Computed values

| Compound | Symmetry | Case | Functional | Mean atomic volume [Å³ per atom] | experiment |
|---|---|---|---|---|---|
| ZnMgTi2Sc4N2 | I4/mmm | - | r²SCAN+D3(BJ) | 16 | - |
| Pt3ZnGa2 | P4/mmm | - | r2SCAN | 15 | - |
| Heusler AlRu2Ta | Fm-3m | - | BEEF-vdW | 15 | - |
| strontium molybdenum sulfide (SrMoS4) | I41/a | - | r²SCAN+D3(BJ)-ATM | 26 | - |
| barium magnesium selenide (BaMg3Se4) | P63/mmc | - | PBEsol | 23 | - |
| Pt-Ag-Cu compound Pt2AgCu3 | P4/mmm | - | HSE06 | 14 | - |
| lanthanum copper germanide (La4Cu3Ge) | Pmm2 | +1.6% biaxial strain parallel to (001) | PET-MAD-S 1.6 (machine-learned potential) | 25 | - |
| cesium rubidium lithium iodide (CsRbLi4I6) | C2/m | - | PBEsol | 35 | - |
| TlPbFCl2 | P21/m | - | r²SCAN+rVV10 | 26 | - |
| magnesium lead tin sulfide (Mg2Pb2SnS5) | R3m | under 3 GPa pressure | r2SCAN | 22 | - |
| nickel phosphide (NiP) | Cmcm | - | LDA | 11 | NiP (Pbca): volume 12.72 Å³/atom (diffraction) |
| cadmium zinc telluride (Cd3Zn2Te5) | R3m | -1.5% uniaxial strain parallel to [11-20] | PBEsol | 31 | - |
| SbTeSe4 | P2/m | - | PBEsol | 25 | - |
| Ga2GeTe | I-42d | - | r2SCAN | 27 | - |
| B4 MgSe | - | +1.5% uniaxial strain parallel to [1-100] | PBEsol | 26 | - |
| copper aluminum gallium sulfide (Cu4AlGaS6) | Cm | +2.4% biaxial strain parallel to (001) | HSE06 | 19 | - |
| zirconium vanadium boride (ZrVB4) | Immm | - | PBEsol | 9 | - |
| Ti-Pd-Ir-Au compound TiPdIrAu | I-4m2 | - | r2SCAN | 15 | - |
| TlAgCs2Cl4F2 | I4/mmm | - | SevenNet-l3i5+D3(BJ) (machine-learned potential) | 27 | - |
| Co2Ru2YLaB4 | C222 | +1.5% uniaxial strain parallel to [100] | r²SCAN+SOC | 14 | - |
| fluorite-type Al2Pt | - | +2.4% uniaxial strain parallel to [111] | MS1 | 17 | unstrained Al2Pt (Fm-3m): volume 17.20 Å³/atom (diffraction) |
| Ba3NP | P63/mmc | - | r²SCAN+SOC | 30 | - |
| Ti-Mo compound Ti3Mo5 | Cmmm | - | HSE06 | 15 | - |
| TaW3 | Cmcm | - | MACE-MPA-0 (machine-learned potential) | 17 | - |
| cesium potassium calcium arsenide (CsKCa2As2) | P4mm | - | PBEsol | 34 | - |
| SnCdPAs | I212121 | -1% biaxial strain parallel to (100) | HSE06 | 27 | - |
| Sn2Se3 | C2/m | - | rVV10 | 27 | - |
| Hf-Mn-Pd compound Hf3Mn2Pd | P4/mmm | - | PBEsol | 16 | - |
| Y4NS3 | I4/mmm | - | optB88-vdW | 20 | - |
| MoMgSrBaO6 | F-43m | - | MACE-MPA-0 (machine-learned potential) | 13 | - |
| Ti-Pd compound TiPd | P4/nmm | - | r²SCAN+SOC | 16 | TiPd (Pm-3m): volume 16.08 Å³/atom (diffraction) |
| In5AlAs3Bi3 | P3m1 | -2% uniaxial strain parallel to [11-20] | r2SCAN | 32 | - |